[SevenNet-0 (machine-learned potential)] IrPS in P213, #198, +1.2% uniaxial strain along [001]: volume = 15.4 Å3/atom
[LDA] Cu2Sb-type manganese aluminum germanide in P4/nmm, #129: volume = 13.9 Å3/atom; vs measured: volume 15.15 Å³/atom (diffraction)
[r²SCAN] CrNbWN3 in P3m1 (remark: not the ground state; doubtful): volume = 9.8 Å3/atom
[r²SCAN+D3(BJ)+SOC] ZnHg3Te4 in I-42m, #121: volume = 32.7 Å3/atom
[HSE03+SOC] CoTa4Si in I422, #97, +1.6% uniaxial strain along [110]: volume = 15.8 Å3/atom
[PBEsol] Ir7Ag in P4/mmm, #123, -1% biaxial strain in the (110) plane: volume = 14.2 Å3/atom
[MACE-MPA-0 (machine-learned potential)] VNbWC3 in I4mm: volume = 10.4 Å3/atom
[PBEsol] SnLi2GeS4 in Cm, #8: volume = 20.4 Å3/atom
[r²SCAN+rVV10] iron trialuminide in P42/mnm, #136: volume = 15.2 Å3/atom
[r²SCAN] BiZn2Ca2Ba2As3 in Cm, #8: volume = 28.5 Å3/atom
[PET-OMAD-S+D3(BJ) (machine-learned potential)] sulphur trioxide in Pnna, #52: volume = 8.3 Å3/atom; vs measured: SO3 (Pna21): volume 14.34 Å³/atom (diffraction)
[mBEEF] sodium niobate in R3m, #160 (remark: doubtful: the cell isn't fully relaxed): volume = 12.5 Å3/atom; vs measured: NaNbO3 (Pbcm): volume 11.88 Å³/atom (diffraction)
[r²SCAN] lutetium phosphate in P4/nbm, #125: volume = 10.4 Å3/atom; vs measured: LuPO4 (I41/amd): volume 11.45 Å³/atom (diffraction)
[MACE-MPA-0 (machine-learned potential)] Ag8Cu in I4/mmm, #139: volume = 17.4 Å3/atom
[HISS] Cu4SnIn in F-43m, #216: volume = 15.3 Å3/atom
[HSE06] zinc sulphide in R3m, #160, +4.5% biaxial strain in the (0001) plane: volume = 21.2 Å3/atom; vs measured: unstrained ZnS (16-layer polytype, P63mc): volume 19.78 Å³/atom (diffraction)
[BEEF-vdW] Sr2ScNbO6 in Fm-3m: volume = 13.7 Å3/atom
[r²SCAN] IrAg7 in Fm-3m: volume = 16.7 Å3/atom
[r²SCAN+D3(BJ)+SOC] NbSn3S2Se6 in P3m1: volume = 23.9 Å3/atom
[HSE06] CrMo2Ti in P4/mmm, #123: volume = 14.5 Å3/atom
[rigid-ion Morse (force field)] LiNbO3-type zinc metastannate in R3c, #161: volume = 11.0 Å3/atom
[r²SCAN+rVV10] NbF4 in I4/mmm, +1% uniaxial strain along [100]: volume = 13.0 Å3/atom
[LAK] ScMgNS in P4/mmm, #123: volume = 14.6 Å3/atom
[PBEsol] CdLiAgSiS4 in I-4, #82: volume = 20.8 Å3/atom
[LDA] CdI2-type tin diselenide (remark: doubtful: it relaxed to a cell whose proportions differ from the given one's by over 8%): volume = 24.9 Å3/atom; vs measured: volume 25.64 Å³/atom (diffraction)
[CHGNet 0.3.0 (machine-learned potential)] MnNa3H6 in R-3, #148, -3.6% biaxial strain in the (11-20) plane: volume = 10.1 Å3/atom
[HSE06] TiSrBaTe4 in P21/m, #11: volume = 37.3 Å3/atom
[PBEsol] Co2LuLaSi2 in Imma, #74: volume = 17.7 Å3/atom
[PBEsol] MnTi3Mo2 in R-3m, #166: volume = 14.8 Å3/atom
[PBEsol] GaAu2Mg in P4/mmm, #123: volume = 16.8 Å3/atom; vs measured: GaAu2Mg (P63/mmc): volume 17.91 Å³/atom (297 K, diffraction)
[HSE06] Al2La2O2Se3S in Pmc21, #26: volume = 19.5 Å3/atom
[r²SCAN] Os2TiGe in Fm-3m, #225: volume = 14.1 Å3/atom